DFT results

rev-vdW-DF2 gives Pt2Pd2GeSi in #8 (uniaxial [010] strain of +2.4%) a density of states within about 0.4 eV of the Fermi level of 0.351 states/eV per atom.
PET-OMAD-S (machine-learned potential) predicts that Cd2ZnS2Se in Imm2 (-0.8% biaxial strain in the (010) plane) has an energy relative to the unstrained cell of 0.962 meV/atom and a mean in-plane stress, positive in tension of -0.786 GPa.
DFT (LDA) gives Nb2WMoS8 in Pmm2 (+3% biaxial strain in the (010) plane) a computed band gap of 0.00 eV.
DFT (LDA) gives MnCuZnAl in #99 a density of states within about 0.2 eV of the Fermi level of 0.449 states/eV per atom, a mean Fermi velocity of 4.349 10⁵ m/s, a spin polarisation near the Fermi level of -23.68 % and a largest spin moment on one atom of 2.327 μB.
Experiment gives MnSb (P63/mmc) a density of 6.86 g/cm³ (NiAs type) and a = 4.15, c = 5.78 Å (NiAs type). DFT-PBEsol predicts that manganese antimonide in #194 (from an initial WZ structure) has a density of 5.936 g/cm³, a mean distance to the nearest neighbour of 2.663 Å, a lattice constant a of 4.613 Å, a lattice constant c of 5.365 Å and a shortest distance from Mn to another atom of 2.663 Å.
In the lab, unstrained HfSe2 (1T, P-3m1) shows a smallest direct gap of 2.02 eV (reflectivity). GW (G0W0 from PBE) predicts that CdI2-type hafnium diselenide (+1.6% biaxial strain parallel to (0001)) has a computed smallest direct gap of 2.144 eV.
DFT-r2SCAN gives Ru2CoNiAl4 in #65 (-1% biaxial strain parallel to (001)) a lattice constant a of 5.838 Å, a lattice constant b of 11.37 Å, a lattice constant c of 2.971 Å, a density of 7.206 g/cm³, a mean distance to the nearest neighbour of 2.507 Å and a shortest distance from Al to its first shell of neighbours of 2.495 Å.
PBE+U+D3(BJ) gives ordered Zr0.75Ti0.25O2 in #25 a volume of 11.0 Å³ per atom.
DFT-PBEsol predicts that NaGdSSe in #160 (+1.5% biaxial strain parallel to (0001)) has a lattice constant a of 4.115 Å, a lattice constant c of 19.95 Å, a density of 4.960 g/cm³, a mean distance to the nearest neighbour of 2.846 Å, a shortest distance from Na to its first shell of neighbours of 2.969 Å and a longest distance from Na to its first shell of neighbours of 2.995 Å.
MACE-MPA-0 (machine-learned potential) predicts that CoNi4Si10 in #166 has a lowest optical phonon at the zone centre (negative if imaginary) of 58.31 cm⁻¹.
vdW-DF-cx gives ordered Cd0.5Zn0.5As2 in #22 a computed smallest direct gap of 0.763 eV.
DFT (LDA) gives HfZrS4 in P2/m (+2.25% shear strain between [010] and [100]) a computed band gap of 0.57 eV.